Measurements on TlBiS2 (R-3m) find a band gap of 0.4 eV. thallium bismuth disulfide (space group R-3m) was studied in GLLB-SC, where its computed band gap Eg equals 1.3 eV.

Within PBE, PbHgSSe (space group Pmm2) (remark: doubtful) is found to have an average DOS within approximately ±0.2 eV of the Fermi level of 0.104 states/eV per atom.

ordered Bi₂S₁.₅Te₁.₅ (space group C2/m) was studied in r2SCAN+D3(BJ), where its ΔHf equals -0.3 eV atom⁻¹.

ordered Sn₀.₂₅Si₀.₅Ge₀.₂₅O₂ (space group C2) (+3.6% strain applied along the [010] axis) was studied in PBEsol (remark: without LO-TO splitting), where its highest phonon wavenumber at q = 0 (without LO–TO splitting) equals 1071 cm-1.

NbFeSe₄ (space group Cm) (-1% equibiaxial strain in (100)) was studied in r2SCAN (remark: doubtful: it includes the strain energy of another functional's geometry), where its total energy per atom referenced to zero strain equals 8.860 meV per atom.

Within PBEsol, ordered W₀.₅Mo₀.₅Se₁.₅S₀.₅ (space group P3m1) is found to have a computed minimum direct energy gap of 1.034 eV.

Within PET-OMAD-S (machine-learned potential), ordered Sn₀.₁Si₀.₉ (space group I-4m2) is found to have an average volume per atom of 21 A^3/atom.

Within PBEsol, Sn₃Y (space group Fm-3m) is found to have a cell length a of 7.525 Å, a ρ of 6.936 g/cm³, a mean nearest-neighbor separation of 3.259 Å, a min. Sn–1NN distance of 3.259 Å and a distance from tin to the furthest atom in its first coordination sphere of 3.259 Å.

Within PBEsol, In2GaSb3 (space group I-4m2) is found to have a cell length a of 4.518 Å, a unit cell dimension c of 19.16 Å, a ρ of 5.645 g/cm³ and a mean nearest-neighbor separation of 2.746 Å.

Within PBEsol, indium monoantimonide (space group R-3m) (fixed AlSb cell) is found to have an average DOS within approximately ±0.2 eV of the Fermi level of 0.489 states/eV per atom and a mean magnitude of the group velocity on the Fermi surface of 14.17 10⁵ m/s.

α′-InAg₃ (space group Pm-3m) (pressurized to 10 GPa) was studied in PBEsol, where its computed band gap Eg equals 0.0 eV.

VF₂Cl (space group P4/mmm) was studied in PBE, where its computed band gap Eg equals 0.0 eV.

ordered Sc₀.₅Al₀.₅N (space group P3m1) was studied in HSE06, where its computed band gap Eg equals 4.4 eV.

Within WC, HfTi₃CN₃ (space group Amm2) (+2.25% equibiaxial strain in (100)) is found to have an average DOS within approximately ±0.2 eV of the Fermi level of 0.377 states/eV per atom.

W₆YP₄Cl₄ (space group P-1) (-2.4% strain applied along the [010] axis) was studied in PBE, where its average DOS within approximately ±0.4 eV of the Fermi level equals 0.260 states/eV per atom, its total energy per atom referenced to zero strain equals 5.237 meV per atom and its uniaxial tensile stress (negative in compression) equals -3.723 GPa.

Within rigid-ion Morse (force field), Ti₂NiCoO₆ (space group R3) is found to have an elastic modulus C44 of 53.93 GPa.

ordered Hf₀.₅Zr₀.₂₅Ti₀.₂₅O₂ (space group P-42m) (+2.4% equibiaxial strain in (001)) was studied in r2SCAN, where its strain component in the direction normal to (001) equals -1.619 %.

Ti3AlN (space group Pm-3m) (+1.5% biaxial strain in the (001) plane) was studied in r2SCAN, where its average volume per atom equals 14 A^3/atom.

CuCoTi₂ (space group P4/mmm) (+2% equibiaxial strain in (100)) was studied in PBE, where its unit cell dimension c equals 6.415 Å, its ρ equals 6.447 g/cm³, its mean nearest-neighbor separation equals 2.613 Å, its min. Ti–1NN distance equals 2.588 Å, its distance from titanium to the furthest atom in its first coordination sphere equals 3.374 Å and its strain component in the direction normal to (100) equals -2.820 %.

AlCuNiCo (space group I-4m2) was studied in LAK, where its net magnetization equals 0.5 Bohr magnetons per atom.

Within PBEsol, Zr₂Ge₂TeO (space group P4mm) (remark: doubtful: it includes the strain energy of another functional's geometry) is found to have a ΔHf of -1.1 eV atom⁻¹.

Within AM05, ZnMg₅O₆ (space group C2/m) (+2% equibiaxial strain in (001)) is found to have an electron band mass of 0.30 m_e.

ordered Ge₀.₅Si₀.₅N (space group P3m1) was studied in GW (G0W0@PBE), where its computed minimum direct energy gap equals 2.377 eV.

Within PBE+D3(BJ), TiSeS (space group P-3m1) (+0.8% strain applied along the [11-20] axis) is found to have a strain averaged over the two transverse directions of -0.148 %.

CoLi₆As₂ (space group P-62m) was studied in PET-OMat-S (machine-learned potential), where its elastic modulus C44 equals 5.18 GPa and its VRH Poisson's ratio equals 0.315.

Within PBE+D3(BJ), ReMoS₂Se₂ (space group P-6m2) (-1.6% equibiaxial strain in (0001)) is found to have a cell length a of 3.102 Å, a unit cell dimension c of 12.68 Å, a ρ of 7.925 g/cm³, a mean nearest-neighbor separation of 2.464 Å, a min. Se–1NN distance of 2.536 Å and a distance from selenium to the furthest atom in its first coordination sphere of 2.536 Å.

Within r2SCAN, TaP (space group P-6m2) (-2.25% biaxial strain in the (11-20) plane) is found to have an average volume per atom of 15 A^3/atom.

In the lab, unstrained Cr2O3 (R-3c) shows a volume of 9.66 Å³/atom (diffraction). Within CHGNet 0.3.0 (machine-learned potential), Cr2O3 (space group R-3c) (-3% biaxial strain in the (0001) plane) is found to have an average volume per atom of 10 A^3/atom.

Within HSE06, Li2CoTiO4 (space group C2/m) is found to have a net magnetization of 0.1 Bohr magnetons per atom.

Within MACE-MPA-0 (machine-learned potential), NbMo₂N₃ (space group P-6) (+1.5% strain applied along the [0001] axis) is found to have a total energy per atom referenced to zero strain of 1.831 meV per atom and a uniaxial tensile stress (negative in compression) of 3.542 GPa.

Within PBEsol, CoRhAs (space group Pnma) (uniaxially strained by +3.6% along [010], zero transverse strain) is found to have an average DOS within approximately ±0.4 eV of the Fermi level of 0.882 states/eV per atom, a spin polarization near the Fermi level of -25.05 % and a largest atomic spin magnetic moment of 0.422 Bohr magnetons.

Cd4SeTe3 (space group P3m1) (+1% biaxial strain in the (0001) plane) was studied in PBE, where its cell length a equals 4.653 Å, its unit cell dimension c equals 14.96 Å, its ρ equals 5.398 g/cm³, its mean nearest-neighbor separation equals 2.807 Å, its min. Cd–1NN distance equals 2.693 Å and its distance from cadmium to the furthest atom in its first coordination sphere equals 2.875 Å.